First-principles data

crystal	symmetry	system	theory	remark	result	experiment
dihafnium selenide	P63/mmc, No. 194	-	optB86b-vdW	-	density 11.69 g/cm³; energy above competing phases -21 meV/atom; states at Fermi level 0.37 per eV per atom	-
NaZn(OH)3	P42bc	gap: HSE06, wavelength: 589, thickness: 500	r2SCAN+rVV10 with independent particles and HSE06's gap	-	spread of the onset of absorption between polarisations 0.07 eV; absorption coefficient at 589 nm 0.00 per μm; limiting solar efficiency of a film 500 nm thick 0.0 %; electronic permittivity by independent particles 2.50; Abbe number 52.9	-
BaSm5Al3Si9ON20	P1, No. 1	-	DFT-HSE06	4f levels left out	calculated band gap 4.06 eV	-
Cu2ZnSnS4	I-4	-	DFT-HSE06	-	complexity factor of the electrons in HSE06 0.9; electron mass in HSE06, in the lightest direction 0.20 mₑ; electron mass in HSE06, in the heaviest direction 0.20 mₑ; least vertical distance from the electrons' band to the next, near its edge, in HSE06 1.56 eV; assured complexity factor of the electrons in HSE06 0.9; assured density-of-states mass of the electrons in HSE06 0.19 mₑ	-
K2Zn3SiAs4	C222, No. 21	-	G₀W₀@r2SCAN (with r2SCAN's spin-orbit coupling added)	-	calculated least direct gap by G0W0 with spin-orbit coupling 1.17 eV; calculated excess of the least direct gap over the band gap by G0W0 with spin-orbit coupling 0.00 eV	-
FeRh3Al4(110) slab	P4/mmm, No. 123	-	DFT-r2SCAN	-	surface energy 2.09 J/m2	-
Ga2SbAs	I-42d	(110) surface	DFT-r2SCAN	-	ionization energy 4.92 eV	-
Ti4SiC2	P63/mmc	spin-orbit: if heavy	DFT-r2SCAN	-	resistivity at 300 K of a square wire 8 nm wide in r2SCAN, with any correction for spin-orbit coupling 39.4 μΩ cm	-
Ca4HfN4	P-1, No. 2	element: N, site: N4	BSE on r2SCAN	-	depth of the N K edge's first peak under the conduction band by the Bethe-Salpeter equation -0.9 eV; linear dichroism of the N K edge 2.51 Mb	-
MnGa2O4	Imma	-	r2SCAN+U	-	calculated band gap 0.41 eV	-
Ca2MoO4	Pbca, No. 61	-	r2SCAN+U	without scattering by spins	lattice thermal conductivity along a at 300 K by the Boltzmann equation in r2SCAN+U 6.27 W/(m K); lattice thermal conductivity along b at 300 K by the Boltzmann equation in r2SCAN+U 5.76 W/(m K); lattice thermal conductivity along c at 300 K by the Boltzmann equation in r2SCAN+U 5.11 W/(m K); lattice thermal conductivity in its best direction at 300 K by the Boltzmann equation in r2SCAN+U 6.27 W/(m K); mean lattice thermal conductivity with one isotope of each element at 300 K by the Boltzmann equation in r2SCAN+U 5.79 W/(m K)	-
potassium hexachloroniobate(V)	C2/c, No. 15	-	HSE06, with r2SCAN's spin-orbit correction	-	calculated band gap in the photodiode 3.22 eV	-
BaPd2In2	P4/nmm, No. 129	-	DFT-r2SCAN	-	volume 24.8 Å³/atom	-
Sc2Pd3Ga	P-3m1, No. 164	-	DFT-r2SCAN	-	spin polarisation of the current, negative for the minority spin 0.00 %; lowest plasma frequency of any direction 4.12 eV; highest plasma frequency of any direction 4.55 eV; resistivity times mean free path 13.2 10⁻¹⁶ Ω m²; resistivity times mean free path, along the best axis 11.9 10⁻¹⁶ Ω m²; resistivity times mean free path, along the worst axis 13.9 10⁻¹⁶ Ω m²	-
Bi2Sb2Se3	R-3m	-	r2SCAN+D4	-	density 7.08 g/cm³; energy above competing phases 9 meV/atom; states at Fermi level 0.02 per eV per atom	-
Fe9Ti7O24	P1, No. 1	-	HSE06, on the structure from r2SCAN+U	-	electronic permittivity 5.77	-
LaMoO4	P21/c	-	HSE06, on the structure from r2SCANh	-	electronic permittivity in HSE06 5.36	-
cubic hafnium(IV) nitride	-	-	DFT-r2SCAN	-	volume 10.8 Å³/atom	volume 10.75 Å³/atom (diffraction)
ZnGa2O4	Imma	-	r2SCAN+U	-	lattice thermal conductivity along a at 300 K by the Boltzmann equation in r2SCAN+U 20.24 W/(m K); lattice thermal conductivity along b at 300 K by the Boltzmann equation in r2SCAN+U 20.34 W/(m K); lattice thermal conductivity along c at 300 K by the Boltzmann equation in r2SCAN+U 18.84 W/(m K); lattice thermal conductivity in its best direction at 300 K by the Boltzmann equation in r2SCAN+U 20.34 W/(m K); free path beyond which half of the heat is carried at 300 K by the Boltzmann equation in r2SCAN+U 185.3 nm; mean lattice thermal conductivity with one isotope of each element at 300 K by the Boltzmann equation in r2SCAN+U 20.15 W/(m K)	ZnGa2O4 (spinel, Fd-3m): thermal conductivity 22.1 W/(m K) (single crystal, 298 K), thermal conductivity 22.13 W/(m K) (single crystal, 298 K)
Cu2CdSnSeS3	Cm	-	DFT-HSE06	-	calculated band gap 0.97 eV	-
Si2BP(101) slab	I-42d, No. 122	-	DFT-r2SCAN	may be polar	surface energy 1.73 J/m2	-
Ta2Cr3Al	R-3m, No. 166	-	DFT-r2SCAN	-	volume 14.0 Å³/atom	-
LaRhGe2	Cmcm	-	isotropic Eliashberg theory in r2SCAN	-	superconducting temperature by isotropic Eliashberg theory 1.8 K	-
Sr2Ca(BO3)2	C2/c, No. 15	-	DFT-r2SCAN	-	shear modulus 38 GPa; Young's modulus 99 GPa	-
ordered Mg0.5Hg0.5Se	I-42d, No. 122	-	r2SCANh	-	net magnetic moment 0.00 μB/atom	-
Co3Ni8	C2/m, No. 12	-	DFT-r2SCAN	-	net magnetic moment 1.04 μB/atom	-
Th2Ru2Pb	Cmmm, No. 65	-	rev-vdW-DF2	-	net magnetic moment 0.00 μB/atom	-
ordered Mg0.4Cd0.6Te0.2S0.8	I-4m2, No. 119	-	DFT-HSE06	-	calculated band gap 1.77 eV	-
LuPtSi2	Cmcm	-	DFT-r2SCAN	-	density 10.20 g/cm³; energy above competing phases 22 meV/atom; states at Fermi level 0.29 per eV per atom	-
K2GeAs2	Ibam, No. 72	gap: own, wavelength: 1310, height: 262	r2SCAN, with independent particles	-	highest principal refractive index at 1310 nm 3.06	-
Sc2Si	Pnma, No. 62	-	DFT-r2SCAN	-	formation energy -0.66 eV/atom	-
CdAlSbTe	R3m, No. 160	-	DFT-r2SCAN	-	lattice thermal conductivity along a at 300 K by the Boltzmann equation in r2SCAN 9.79 W/(m K); lattice thermal conductivity along b at 300 K by the Boltzmann equation in r2SCAN 9.79 W/(m K); lattice thermal conductivity along c at 300 K by the Boltzmann equation in r2SCAN 7.00 W/(m K); free path beyond which half of the heat is carried at 300 K by the Boltzmann equation in r2SCAN 60.9 nm; mean lattice thermal conductivity with one isotope of each element at 300 K by the Boltzmann equation in r2SCAN 9.04 W/(m K); share of the heat-carrying phonons' scattering that is by four-phonon collisions at 300 K by the Boltzmann equation in r2SCAN 20.0 %	-